Crystal, Symmetry, System, Method, Volume [Å³/atom], measured
YTi2Ru3, "P4/mmm, tetragonal", -, mBEEF, 16, -
La4RuIrAg2, "Pm, monoclinic", -, HISS, 27, -
BaSrCaFeO5, "Imm2, orthorhombic", at 2 GPa, PET-OMat-S (machine-learned potential), 14, -
MoAs2, "C2/m, monoclinic", -, r2SCAN+D3(BJ), 17, MoAs2 (C2): volume 16.77 Å³/atom (diffraction)
Ga6N4PAs, P3m1, -, r2SCAN+D4, 14, -
Sc6GaN7, "R-3, rhombohedral", -, PBEsol, 11, -
Cu2Al2TeSeS2, "P1, triclinic", -, r2SCAN, 21, -
Ti2Sn2O7, "C2/m, monoclinic", -, MACE-MPA-0 (machine-learned potential), 15, -
Mg2Zn3Al, R-3m, +0.8% biaxial strain in the (0001) plane, PET-OMAD-S (machine-learned potential), 17, -
PbB2S4, "I422, tetragonal", -, LDA, 18, -
Fe3CoS4, I-42m, -, rVV10, 16, -
VPd, "Pmma, orthorhombic", -, MACE-MPA-0 (machine-learned potential), 14, -
Y2In2S, "R-3m, rhombohedral", -, HISS, 26, -
CaLa2Ga3, "P4/mmm, tetragonal", -, PBEsol, 25, -
BaPdLiIn, "R3m, rhombohedral", -, r2SCAN, 28, -
In2Ga3P3S3, Pmm2, -, PBEsol, 23, -